Computed values

| crystal | space group | system | experiment | theory | remark | result |
|---|---|---|---|---|---|---|
| Nb3WTe6S2 | - | two-dimensional crystal | - | DFT-LDA | doubtful: it includes the strain energy of another functional's geometry | enthalpy of mixing from the two-dimensional end members W2Te3S and Nb2Te3S of the same structure type -2.381 meV/atom |
| 2H-germanium | - | (11-20) surface plane, 4.1 Å thick hydrogen-passivated film | - | GGA-PBE | - | slab thickness between the outermost non-H nuclei 1.931 Å; closest contact distance among atoms other than hydrogen 2.449 Å |
| ordered Ta0.8Nb0.2C | R-3m, rhombohedral | neutral vacancy on the C sublattice (site 3 of 3), supercell size: 40 atoms, reference: pure elements | - | GGA-PBEsol | - | defect formation enthalpy ΔHf 0.62 eV |
| cuprostibite (dicopper antimonide) | - | Ga-on-Sb substitution, 1 in every 8 substituted | - | r²SCAN | - | cell parameter a 3.954 Å; unit-cell edge length c 6.063 Å; avg. dopant–NN distance (9 neighbors) 2.656 Å; volume change per atom -2.175 % |
| B2 CoFe | Pm-3m | (110) surface, 4.0 Å film | - | EAM (force field) | - | specific surface energy 1.75 J m⁻² |
| cubic barium zirconium oxide | Pm-3m, cubic | neutral vacancy on the Ba sublattice, 40-atom supercell | undoped BaZrO3 (cubic perovskite, Pm-3m): band gap = 4.74 eV (UV-visible transmittance) | GGA-PBEsol | doubtful: the moment doesn't fit the electron count, so bands are partly filled on this k-mesh | calculated maximum bandgap in the neighbourhood of the Fermi energy 3.257 eV; calculated E_gap (HOMO-LUMO) 0.000 eV |
| ZrTe2 (zirconium(IV) telluride) | P-3m1, trigonal | with +1.5% equibiaxial strain applied parallel to (0001) | - | r²SCAN | - | density of states within about 0.4 eV of the Fermi energy 0.259 states/eV per atom |
| GaAlPSb | - | (11-20) film, about 8 Å thick (on the ordered crystal's own axes) | - | HSE06@PBE | - | calculated lowest direct band-gap energy E_dir 1.739 eV |